Within DFT-PBEsol, AlB3P4 (P-43m) is found to have a CBM effective mass of 0.33 m₀. Within DFT-PBE, ordered In0.5Ga0.5Sb0.75P0.25 (R3m) (+3% uniaxial strain along [11-20]) is found to have a strain averaged over the two transverse directions of -0.891 %. LaN4Sc3 (Pm-3m) (Imma order with 50% unlike pairs) was studied in DFT-PBE, where its configurational energy (Cmmm ordering taken as zero) equals 102.9 meV/atom. Within DFT-PBE, PtSi4Ti2Zr (Pm) (+3% uniaxial strain along [010]) is found to have a density of states N(E) averaged over approximately E_F ± 0.2 eV of 0.455 states/eV per atom, a ΔE vs. the undeformed cell of 4.755 meV/atom and a uniaxial stress (tension positive) of 3.417 GPa. GePb2O6 (C222) was studied in DFT (r2SCAN), where its calculated minimum direct band gap equals 1.097 eV. Within vdW-DF-C09, CaCdO4Zn2 (Amm2) (+3% biaxial strain in the (010) plane, other dimensions held) is found to have a CBM effective mass of 0.19 m₀. Ba2H3NO6 (P-62m) was studied in DFT-PBEsol, where its volume equals 12.9 Å^3/atom. Measurements on Ba2H3NO6 (P-62m) find a volume of 13.09 Å³/atom (150 K, diffraction). Within DFT-PBE, AlN4Sc2Y (I4/mmm) (-3.6% uniaxial strain along [001], other dimensions held) is found to have a calculated bandgap energy of 0.30 eV. AlIn6Sb7 (R3) was studied in PET-OMat-S (machine-learned potential), where its volume equals 35.5 Å^3/atom. InMo4Se8 (F-43m) (+3% uniaxial strain along [110]) was studied in PET-OMat-S (machine-learned potential), where its ΔE vs. the undeformed cell equals 4.667 meV/atom and its uniaxial stress (tension positive) equals 2.384 GPa. Within DFT (r2SCAN), AsCu6SbSe8 (Amm2) is found to have a density of states N(E) averaged over approximately E_F ± 0.4 eV of 0.336 states/eV per atom. β-WB (Cmcm) (-1.5% uniaxial strain along [001]) was studied in MACE-MPA-0 (machine-learned potential), where its volume equals 10.4 Å^3/atom. Measurements on unstrained WB (I41/amd) find a volume of 10.27 Å³/atom (diffraction). Within SevenNet-0 (machine-learned potential), ordered Hg0.2Zn0.8S (R3m) is found to have a volume of 21.5 Å^3/atom. Within DFT-PBE, rock-salt YN (Fm-3m) is found to have a bulk modulus B_0 of 159 GPa. Within DFT (r2SCAN), AgW (Pm-3m) is found to have an enthalpy of formation of 1.29 eV/atom. Within PET-MAD-S 1.6 (machine-learned potential), Au2Na (Fd-3m) (-1% biaxial strain in the (001) plane) is found to have a volume of 20.1 Å^3/atom. Measurements on unstrained Au2Na (Fd-3m) find a volume of 20.16 Å³/atom (diffraction). Within MACE-MPA-0 (machine-learned potential), hafnium silicate (HfSiO4) (Fmmm) (-1.2% biaxial strain in the (100) plane) is found to have a ΔE vs. the undeformed cell of 2.509 meV/atom and an average of the two in-plane principal stresses (tension taken as positive) of -1.386 GPa. AgBi3Na2S6 (C2/m) was studied in DFT (r2SCAN), where its CBM effective mass equals 0.26 m₀. Ag3CuIn4 (Pmm2) (+0.75% biaxial strain in the (001) plane) was studied in DFT (LDA), where its density of states N(E) averaged over approximately E_F ± 0.2 eV equals 0.353 states/eV per atom. Within revTPSS, hcp zinc (P6_3/mmc) (remark: doubtful: it relaxed to a cell whose proportions differ from the given one's by over 8%) is found to have a density of states N(E) averaged over approximately E_F ± 0.2 eV of 0.214 states/eV per atom and an average band velocity magnitude at E_F of 11.97 10⁵ m/s. Ti2RhAl (P4/mmm) was studied in MACE-MPA-0 (machine-learned potential) (remark: doubtful: it relaxed to a cell whose proportions differ from the given one's by over 8%), where its volume equals 15.3 Å^3/atom. Within DFT-PBEsol, Ir3Ru4 (P3m1) (at 3 GPa) is found to have a relative change in volume ΔV/V_0 of -0.797 %. Within DFT-PBEsol, ordered TiPtSi0.5Ge0.5 (P-4m2) is found to have a lattice parameter a of 4.156 Å, a unit cell dimension c of 5.885 Å, a ρ of 9.584 g/cm^3, a mean distance to the closest neighbouring atom of 2.538 Å, a minimum first-shell coordination distance d_min of Pt of 2.522 Å and a first-shell Pt bond distance (max.) of 2.570 Å. Within DFT-PBEsol, ordered Ge0.25Si0.75O2 (P3) (-0.8% uniaxial strain along [0001]) is found to have a volume of 16.2 Å^3/atom. Within DFT-PBE, ordered PbHf0.5Ti0.5O3 (P4mm) (+1.5% biaxial strain in the (100) plane, other dimensions held) is found to have an orientationally averaged effective hole mass (harmonic average) of 0.596 m₀, a ΔE vs. the undeformed cell of 3.900 meV/atom and an average of the two in-plane principal stresses (tension taken as positive) of 3.248 GPa. TaNbC (P3m1) (+1.5% biaxial strain in the (0001) plane) was studied in DFT-PBEsol, where its volume equals 14.0 Å^3/atom. CGeSi4 (P3m1) was studied in DFT-PBEsol, where its density of states N(E) averaged over approximately E_F ± 0.2 eV equals 0.132 states/eV per atom. 2H-gallium arsenide (-0.8% uniaxial strain along [1-100]) was studied in GFN1-xTB (tight binding), where its ΔE vs. the undeformed cell equals 0.382 meV/atom and its uniaxial stress (tension positive) equals -0.654 GPa. Within DFT-PBEsol, InGa3Sb3As (P3m1) is found to have a Hill-averaged shear modulus G_H of 26.75 GPa, a Young's modulus (Voigt–Reuss–Hill average) of 68.22 GPa, an elastic modulus C11 of 86.58 GPa, an elastic modulus C12 of 35.29 GPa, an elastic modulus C13 of 24.90 GPa and an elastic modulus C33 of 112.5 GPa. manganese gallium nitride (Mn3GaN) (P4/mmm) was studied in DFT-PBE (remark: not the ground state), where its calculated bandgap energy equals 0.00 eV. Within PET-OMat-S (machine-learned potential), BaSc2Zr (P-6m2) is found to have an elastic modulus C44 of 4.73 GPa, a VRH Poisson's ratio of 0.360, a polycrystalline longitudinal sound velocity of 3.401 km/s, a transverse acoustic velocity v_T in polycrystalline form of 1.589 km/s and a Debye temperature from elastic wave velocities of 172.8 K. Within DFT (LDA), γ-O8P2Zn3 (+2% uniaxial strain along [010]) is found to have a volume of 11.6 Å^3/atom. Experimentally, unstrained O8P2Zn3 (C2/c) has a volume of 12.80 Å³/atom (diffraction).